Crystal & Space group & System & experimental value & Functional & Remark & Result \\
\hline
monoclinic BaSrLaHfO$_{6}$ & Cm, monoclinic & - & - & DFT-PBEsol & doubtful: the cell and its end members may not have kept one structure & enthalpy of mixing ΔH$_{mix}$ from the C2/m end members Ba$_{2}$LaHfO$_{6}$ and Sr$_{2}$LaHfO$_{6}$ 3.779 meV per atom \\
tetragonal SrSnN & P4/nmm, tetragonal & - & - & rVV10 & - & average volume per atom 21.8 Å³ per atom \\
zincite (zinc oxide) & - & - & volume = 11.90 Å³/atom (293 K, diffraction) & rigid-ion Morse (force field) & - & average volume per atom 11.6 Å³ per atom \\
cubic LiZrRhSi & F$\bar{4}$3m, cubic & - & - & DFT-r2SCAN & - & calculated density 6.513 g/cm^3; average nearest-neighbor distance ⟨d$_{NN}$⟩ 2.667 Å; lattice constant a 6.160 Å; average distance from the Si site to its 8 nearest neighbors 2.667 Å \\
Na2Ga2O2SSe & Pm & +2% biaxial strain in the (001) plane & - & DFT-r2SCAN & without LO-TO splitting & ω$_{max}$(Γ) 695 cm-1 \\
monoclinic In$_{4}$Bi$_{3}$SbS$_{12}$ & Pm, monoclinic & - & - & r2SCAN+D3(BJ)-ATM & - & average volume per atom 23.9 Å³ per atom \\
hexagonal vanadium disilicide & - & - & formation enthalpy = -122 kJ/mol, or -0.422 eV/atom (298 K, Knudsen effusion mass spectrometry) & DFT-HSE06 & doubtful: it includes the strain energy of another functional's geometry & heat of formation -0.54 eV per atom \\
rhombohedral CaAl$_{2}$SnO$_{6}$ & R3, rhombohedral & - & - & DFT-PBEsol & - & elastic constant C$_{33}$ 252.3 GPa; elastic constant C$_{44}$ 86.04 GPa; Poisson's ratio ν$_{H}$ in the Hill approximation 0.260; polycrystalline longitudinal elastic wave velocity v$_{l}$ 7.707 km s⁻¹; polycrystalline shear wave velocity 4.389 km s⁻¹; Debye temperature (elastic) 667.5 K \\
monoclinic La$_{2}$Ag$_{2}$O$_{5}$ & C2/m, monoclinic & P = 2 GPa & - & HSE12s & - & average volume per atom 14.8 Å³ per atom \\
AlGa & R-3m & on the lattice of MgGa & - & DFT-r2SCAN & doubtful & ρ$_{0}$ × λ (∥ c) 6.368 10⁻¹⁶ Ω m² \\
hexagonal GaGe$_{5}$ & P$\bar{6}$m2, hexagonal & - & - & DFT-r2SCAN & - & ρ$_{0}$ × λ (∥ c) 6.388 10⁻¹⁶ Ω m² \\
D0a MoNi$_{3}$ & - & - & - & DFT (LDA) & - & heat of formation -0.16 eV per atom \\